| compound | symmetry | system | functional | remark | result | expt. |
|---|---|---|---|---|---|---|
| orthorhombic Li2Mg | Cmcm, orthorhombic | - | DFT (PBE) | - | volume 20 Å^3/atom | - |
| trigonal ordered Ga0.5Al0.5N | P3m1, trigonal | biaxially strained by +1.2% in the (0001) plane | DFT (PBE) | - | (0001) out-of-plane strain -0.578 % | - |
| BaRuN2 | R3m | - | DFT (PBE) | - | N(E) within ~0.2 eV of EF 0.559 states/eV per atom; avg. Fermi velocity vF 2.638 10⁵ m/s | - |
| rhombohedral ordered In0.2Ga0.8P0.4Sb0.6 | R3m, rhombohedral | - | PBE+D3(BJ) | doubtful: it includes the strain energy of another functional's geometry | enthalpy of formation -0.1 eV per atom | - |
| rhombohedral AgAl | R-3m, rhombohedral | biaxially strained by -1.2% in the (0001) plane | EAM (force field) | doubtful: it relaxed to a cell whose proportions differ from the given one's by over 8% | volume 16 Å^3/atom | - |
| rhombohedral LAO | R-3c, rhombohedral | P = 2 GPa | PET-OMAD-S (machine-learned potential) | - | enthalpy relative to the Imma phase -0.310 meV per atom | - |
| zinc-blende TiC | F-43m | - | WC | - | Hill-averaged Poisson ratio 0.407; speed of sound (longitudinal, polycrystalline) 7.558 km s⁻¹; transverse elastic wave velocity in the polycrystal 2.991 km s⁻¹; θD from elastic constants 430.4 K | TiC (Fm-3m): Poisson's ratio 0.19 (bulk value), longitudinal speed of sound 10.03 km/s (298 K), transverse speed of sound 6.1 km/s (ceramic, 96% dense, pulse-echo ultrasonic), Debye temperature 923 K |
| trigonal ordered Cd0.8Hg0.2S | P3m1, trigonal | P3m1 chemical order, 10% hetero-pairs | DFT (PBEsol) | - | volume 25 Å^3/atom | - |
| Si2GeSn | P-4m2 | -1% biaxial strain in the (001) plane | revPBE | - | volume 25 Å^3/atom | - |
| cubic GaAs (gallium arsenide) | Fm-3m, cubic | in the InAs lattice | PBE+D3(BJ) | - | N(E) within ~0.2 eV of EF 0.690 states/eV per atom; avg. Fermi velocity vF 8.437 10⁵ m/s | - |
| tetragonal HfSe5W | I4mm, tetragonal | P = 3 GPa | DFT (PBE) | - | volume 37 Å^3/atom | - |
| orthorhombic PdSi (palladium monosilicide) | Pmmn, orthorhombic | - | MACE-MPA-0 (machine-learned potential) | - | volume 14 Å^3/atom | PdSi (Pnma): volume 14.51 Å³/atom (diffraction) |
| ReMoO6 | P4/mmm | +2% biaxial strain in the (001) plane | DFT-LDA | - | lattice constant a 5.399 angstrom; c-axis lattice parameter 3.728 angstrom; D_calc 5.778 g/cm^3; mean nearest-neighbour distance 1.873 angstrom; (001) out-of-plane strain -0.293 % | - |
| tetragonal Ba2O6SnTi | P4/mmm, tetragonal | - | DFT (PBE) | - | volume 14 Å^3/atom | - |
| CrCoSn2 | P2/m | - | DFT (PBEsol) | - | average Cr-site bond length (10 nearest neighbors) 2.651 angstrom | - |
| rhombohedral ordered Hf0.75Ti0.25N | R-3m, rhombohedral | - | DFT (PBEsol) | - | N(E) within ~0.2 eV of EF 0.308 states/eV per atom | - |
| monoclinic ordered AlSb0.25P0.25As0.5 | Pm, monoclinic | +1.5% [001] uniaxial strain, lateral dimensions fixed | DFT (PBEsol) | - | mean nearest-neighbour distance 2.461 angstrom; minimum first-shell coordination distance d_min of As 2.459 angstrom; longest As bond length in the first coordination shell 2.532 angstrom | - |
| trigonal SiC (silicon carbide) | P3m1, trigonal | - | DFT-LDA | - | volume 11 Å^3/atom | SiC (R3m): volume 10.36 Å³/atom (diffraction) |
| cubic ordered Sn0.25Si0.75C | P-43m, cubic | P = 12 GPa | r2SCAN meta-GGA | - | volume 11 Å^3/atom | - |
| orthorhombic BiCl2LiS | Cmcm, orthorhombic | - | PBE+D3(BJ) | - | θD from elastic constants 247.7 K | - |
| Ge5SiN8 | I-4 | - | PET-OMat-S (machine-learned potential) | - | bulk modulus B0 193 GPa | - |
| trigonal ordered Cd0.5Mg0.5S0.75Se0.25 | P3m1, trigonal | - | MACE-MPA-0 (machine-learned potential) | - | enthalpy of formation -1.0 eV per atom | - |
| cubic AuCo4InS8 | F-43m, cubic | P = 4 GPa | DFT (PBE) | - | lattice constant a 9.709 angstrom; D_calc 5.835 g/cm^3; mean nearest-neighbour distance 2.273 angstrom; average In-site bond length (4 nearest neighbors) 2.434 angstrom | - |
| rhombohedral ordered Mg0.5Zn0.5O | R3m, rhombohedral | ε_[11-20] = +1.2%, uniaxial | rigid-ion Morse (force field) | - | strain energy per atom 0.448 meV per atom; uniaxial stress (tension positive) 0.988 GPa | - |
| Ta2O5 | Cmmm | - | PBE+D3(BJ) | - | volume 14 Å^3/atom | Ta2O5 (Pmmm): volume 12.73 Å³/atom (diffraction) |
| fluorite-type scandium dihydride | - | (001) in-plane biaxial strain of +3%, no out-of-plane cell relaxation | PET-OMAD-S (machine-learned potential) | - | lowest optical phonon frequency at Γ (imaginary shown as negative) 966.7 1/cm | - |
| rhombohedral InNaS2 | R-3m, rhombohedral | (0001) in-plane biaxial strain of +2.4%, no out-of-plane cell relaxation | DFT (PBE) | - | mean nearest-neighbour distance 2.765 angstrom; minimum first-shell coordination distance d_min of In 2.698 angstrom; longest In bond length in the first coordination shell 2.698 angstrom | - |
| MnCoNi6 | P4/mmm | +1.6% biaxial strain in the (001) plane | DFT (PBEsol) | - | N(E) within ~0.2 eV of EF 1.204 states/eV per atom; spin polarisation of the electronic states near the Fermi level -61.95 %; maximum local spin moment 3.267 μ_B; strain energy per atom 4.191 meV per atom; half-trace of the in-plane stress tensor (compression negative) 3.917 GPa | - |
| orthorhombic ordered Mg0.25Cd0.25Zn0.5O | Amm2, orthorhombic | ε_[010] = +1.6%, uniaxial | DFT (PBEsol) | - | longest Cd bond length in the first coordination shell 2.225 angstrom; average lateral strain -0.468 % | - |
| MoSeTe | R3m | -2.4% biaxial strain in the (0001) plane | PET-OMat-S+D3(BJ) (machine-learned potential) | - | strain energy per atom 14.87 meV per atom; half-trace of the in-plane stress tensor (compression negative) -4.754 GPa | - |
| monoclinic ordered In0.5Ga0.5As0.25Sb0.75 | Cm, monoclinic | - | DFT (PBEsol) | without LO-TO splitting | top zone-centre optical mode 229 1/cm | - |
| hexagonal CGe3 | P63mc, hexagonal | biaxially strained by +2.25% in the (0001) plane | optB88-vdW | - | N(E) within ~0.2 eV of EF 0.138 states/eV per atom | - |